{"formula": "NaLiY₂S₄", "sg": "Cm, monoclinic", "xc": "DFT (LDA)", "remark": "doubtful: it includes the strain energy of another functional's geometry", "energy of formation [eV per atom]": -2.0}
{"formula": "In₂AlN₃", "sg": "Cmc2₁, orthorhombic", "case": "(100) in-plane biaxial strain of +2.25%", "xc": "PBEsol+D3", "computed smallest direct gap [eV]": 0.438}
{"formula": "B2 NiMn", "sg": "Pm-3m", "xc": "DFT-r2SCAN", "remark": "without LO-TO splitting", "top optical phonon [cm⁻¹]": 258}
{"formula": "Hf₂SiN₄", "sg": "I4̄2d, tetragonal", "xc": "DFT-PBEsol", "density [g/cm³]": 8.652, "mean distance to the nearest neighbour [Å]": 1.837, "lattice constant a [Å]": 7.195, "lattice constant c [Å]": 6.542, "mean distance from the Hf site to its 4 nearest neighbours [Å]": 2.106}
{"formula": "anatase TiO2", "sg": "I41/amd", "case": "-1.5% biaxial strain in the (100) plane", "xc": "Buckingham (force field)", "volume [Å³ per atom]": 11, "expt.": "unstrained TiO2 (I41/amd): volume = 11.36 Å³/atom (diffraction)"}
{"formula": "LiTiPt₂", "sg": "Fm3̄m, cubic", "xc": "DFT-PBE", "lattice constant a [Å]": 6.158, "density [g/cm³]": 12.66, "mean distance to the nearest neighbour [Å]": 2.666}
{"formula": "cubic SrZrO3", "sg": "Pm-3m", "xc": "DFT-PBE", "volume [Å³ per atom]": 15, "expt.": "SrZrO3 (Pnma): volume = 13.79 Å³/atom (diffraction)"}
{"formula": "HfTi₃O₈", "sg": "C2/m, monoclinic", "case": "(100) in-plane biaxial strain of +3%", "xc": "DFT-PBEsol", "computed smallest direct gap [eV]": 1.962}